DFT results

ordered In₀.₅Al₀.₅N in Pmc2₁, orthorhombic
functional: HSE06
calculated least direct gap: 2.54 eV
expt.: In0.5Al0.5N (alloy, wurtzite, P63mc): optical gap = 2.56 eV (film, sputtered on sapphire, degenerate n-type 10^20-10^21 cm-3, Burstein-Moss shifted)

Bi₂Ag₂Ba in P4/nmm, tetragonal
functional: r2SCAN
density: 8.70 g/cm³
energy above competing phases: 9 meV/atom
cohesive energy: 2.94 eV/atom
states at Fermi level: 0.31 per eV per atom

Ta₁₆MnNi₇O₄₈ in C2/m, monoclinic
functional: r²SCAN+U
density: 8.36 g/cm³
energy above competing phases: 2 meV/atom

H-type La₂Si₂O₇
functional: an estimate of Ce³⁺'s light (r²SCAN+U ΔSCF and a learned potential's force constants)
estimated Stokes shift of Ce³⁺: 0.31 eV
estimated width of each of Ce³⁺'s two emission bands at 300 K: 224 meV

bytízite (Cu₃SbSe₃)
functional: r2SCAN
magnetic moment: 0.0 μB per atom

Ruddlesden-Popper TiSr₂O₄
functional: r2SCAN
calculated band gap: 2.4 eV
expt.: band gap = 3.33 eV (Ruddlesden-Popper n=1 layered perovskite, tetragonal, powder, UV-Vis diffuse reflectance)

2H-TaS₂ in P6₃/mmc, hexagonal
functional: r²SCAN+D4
remark: the magnetic order is undecided
magnetic moment: 0.2 μB per atom

GaZr₄N₂ in P6₃/mmc, hexagonal
functional: PBEsol
volume: 16 Å³ per atom

InPd₇ in I4/mmm, tetragonal
functional: revTPSS
density: 11.86 g/cm³
states at Fermi level: 1.25 per eV per atom

Li₂Ge₂O₅ in Ccc2, orthorhombic
functional: r2SCAN
density: 3.52 g/cm³
energy above competing phases: 26 meV/atom
cohesive energy: 4.79 eV/atom

V4Ga2CN in P-3m1, (10-11) surface
functional: r2SCAN
surface energy: 2.1 J/m²

Zr₃Sc₂N₄ in Immm, orthorhombic
functional: r2SCAN
shear modulus: 135 GPa
Young's modulus: 332 GPa

alpha-Fe(211) surface
functional: r2SCAN
work function: 4.0 eV
expt.: Fe (Im-3m): work function = 4.67 eV

InGeTe₂(101̄4) surface in R3̄m, rhombohedral
functional: r²SCAN+rVV10
work function: 4.5 eV

BaBS3 in P21/c
functional: r²SCAN+rVV10
calculated least direct gap: 3.04 eV

MnPt5Sb in P4/mmm
functional: r2SCAN
density: 16.21 g/cm³
energy above competing phases: -10 meV/atom
cohesive energy: 5.34 eV/atom
states at Fermi level: 0.42 per eV per atom

Ge in P43212
functional: r2SCAN
bulk modulus: 63 GPa
expt.: bulk modulus = 76 GPa (Ge-III, st12, pressure derivative fixed at 5, compression)

normal spinel SnZn₂O₄
functional: r2SCAN
magnetic moment: 0.0 μB per atom

ordered Ga₄Sn₀.₅Ge₀.₅Sb₂Te in P4̄2m, tetragonal, neutral Ga vacancy defect (v_Ga)
functional: r²SCAN+rVV10
change of the net moment by a vacancy: 0.00 μB

Al₂Ga₂Sr(112) surface in I4/mmm, tetragonal
functional: r2SCAN
work function: 3.8 eV

Hf₅MgN₅(010) surface in C2/m, monoclinic
functional: r2SCAN
surface energy: 1.7 J/m²

monoclinic Sn₅Cu₆(201̄) surface
functional: r2SCAN
surface energy: 0.8 J/m²

Mg₃Se₂S in Cc, monoclinic
functional: r2SCAN
depth of the self-trapped hole's level: 0.63 eV
hole self-trapping energy: 0.18 eV

Ti₂La₂O₇ in Cmc2₁, orthorhombic
functional: r2SCAN
electronic permittivity by r2SCAN: 5.15